First-principles data

hexagonal Ag2Ge3 (space group P63/mmc, #194) by r²SCAN (remark: doubtful: it relaxed to a cell whose proportions differ from the given one's by over 8%) -> V/N 20.2 Å^3/atom
monoclinic La4SbP2Te (space group P2/m, #10) by MS0 -> V/N 30.7 Å^3/atom
rhombohedral Sc8AsP3Te4 (space group R-3m, #166) by HSE -> V/N 21.9 Å^3/atom
monoclinic ZrSe3 (space group P21/m, #11) by HSE06+D3 -> V/N 24.2 Å^3/atom; vs expt.: volume 23.74 Å³/atom (diffraction)
hexagonal CsRbNiC2 (space group P-6m2, #187) by r2SCAN+rVV10 -> V/N 24.9 Å^3/atom
monoclinic Cs2AlGaS4 (space group C2, #5) by GGA-PBEsol -> V/N 34.0 Å^3/atom
monoclinic CoNiHf3Si4 (space group Cm, #8) by HSE -> V/N 14.9 Å^3/atom
In2Al3N5 (space group C2/m) by PET-MAD-S 1.6+D3(BJ) (machine-learned potential) -> V/N 9.9 Å^3/atom
orthorhombic Au7Cu (space group Fmmm, #69) by HSE -> V/N 17.0 Å^3/atom
cubic ordered SrTe0.75S0.25 (space group Pm-3m, #221), +2% axial strain in the [001] direction by GGA-PBEsol -> V/N 34.6 Å^3/atom
Co4Al2Si3Ge (space group Cm), at 5 GPa by optPBE-vdW -> V/N 12.4 Å^3/atom
tetragonal LiGaGeO4 (space group I-4, #82) by r²SCAN -> V/N 12.4 Å^3/atom; vs expt.: LiGaGeO4 (R-3): volume 12.41 Å³/atom (diffraction)